{"compound": "w-aluminum nitride", "measured": "shear modulus 131 GPa (ceramic, average over several tests, plate impact tests), Young's modulus 320 GPa (ceramic, hot isostatically pressed), Poisson's ratio 0.25 (hexagonal, ceramic), C11 410 GPa (wurtzite, 300 K), C12 140 GPa, C13 100 GPa", "method": "PBE0", "modulus of elasticity in shear (isotropic) [GPa]": 131, "isotropic modulus of elasticity E [GPa]": 327, "isotropic Poisson's ratio": 0.244, "elastic constant C11 [GPa]": 408, "elastic constant C12 [GPa]": 141, "elastic constant C13 [GPa]": 110}
{"compound": "orthorhombic chromium monoboride", "method": "DFT-PBE", "spin magnetic moment μ_S on the chromium atom [μ_B]": 0.00}
{"compound": "SiP2O7", "space_group": "Pa-3", "measured": "highest zone-centre phonon 1234 cm⁻¹ (cubic, polycrystal, Ag mode, Raman spectroscopy)", "method": "rVV10", "remark": "without LO-TO splitting", "maximum zone-center phonon frequency (no LO-TO splitting) [1/cm]": 1283}
{"compound": "rock-salt manganese(II) oxide", "measured": "volume 10.97 Å³/atom (diffraction)", "method": "MS2", "volume [Å³/atom]": 10.7}
{"compound": "B2 YMg", "measured": "a = 3.789 Å (diffraction)", "method": "LAK", "lattice parameter a [angstrom]": 3.842}
{"compound": "Sr2Bi2O5", "space_group": "Pnma", "system": "on the r2SCAN structure", "method": "DFT-HSE06", "calculated E_g [eV]": 3.22}
{"compound": "FeSi-type OsSi", "space_group": "P213", "measured": "formation enthalpy -65.2 kJ/mol, or -0.338 eV/atom (298 K)", "method": "rev-vdW-DF2", "formation energy per atom [eV per atom]": -0.32}
{"compound": "green phase BaSm₂CuO₅", "measured": "a = 12.405, b = 5.744, c = 7.283 Å (diffraction, on the paper's own axes)", "method": "BLYP", "lattice parameter a [angstrom]": 12.580, "unit-cell edge length b [angstrom]": 5.861, "lattice parameter c [angstrom]": 7.554}
{"compound": "chalcopyrite cadmium silicon arsenide", "space_group": "I4̄2d", "method": "optB88-vdW", "volume [Å³/atom]": 24.5}
{"compound": "buetschliite (K₂Ca(CO₃)₂)", "measured": "bulk modulus 46.9 GPa (single crystal, 295 K, single-crystal and powder synchrotron XRD in a diamond anvil cell)", "method": "vdW-DF3-opt2", "bulk modulus B [GPa]": 54}
{"compound": "Li₂In₂GeSe₆", "space_group": "Cc", "system": "at the r2SCAN+rVV10 geometry", "measured": "band gap 2.3 eV (powder)", "method": "evGW0", "calculated E_g [eV]": 2.87}
{"compound": "copper metaborate", "space_group": "I4̄2d", "measured": "a = 11.484, c = 5.62 Å (tetragonal)", "method": "revPBE+D3", "lattice parameter a [angstrom]": 11.555, "lattice parameter c [angstrom]": 5.656}
{"compound": "monoclinic thallium gallium diselenide", "space_group": "C2/c", "measured": "a = 10.772, b = 10.771, c = 15.636 Å (monoclinic layered, literature crystal structure, on the paper's own axes)", "method": "B3LYP", "remark": "it relaxed far from the starting structure", "lattice parameter a [angstrom]": 11.238, "unit-cell edge length b [angstrom]": 11.171, "lattice parameter c [angstrom]": 16.421, "lattice angle β [°]": 99.25}
{"compound": "mercurous chloride", "space_group": "I4/mmm", "measured": "highest zone-centre phonon 270 cm⁻¹ (A1g symmetric Hg-Cl stretch, Raman)", "method": "LAK", "remark": "without LO-TO splitting", "maximum zone-center phonon frequency (no LO-TO splitting) [1/cm]": 255}
{"compound": "KCu₃S₂", "space_group": "C2/m", "system": "single point on the r2SCAN geometry", "measured": "band gap 1.46 eV (powder, UV-vis absorption)", "method": "r²SCANh", "calculated smallest direct gap [eV]": 1.51}
{"compound": "rock-salt thorium monosulfide", "measured": "a = 5.685 Å (NaCl type, 298 K)", "method": "BLYP", "lattice parameter a [angstrom]": 5.823}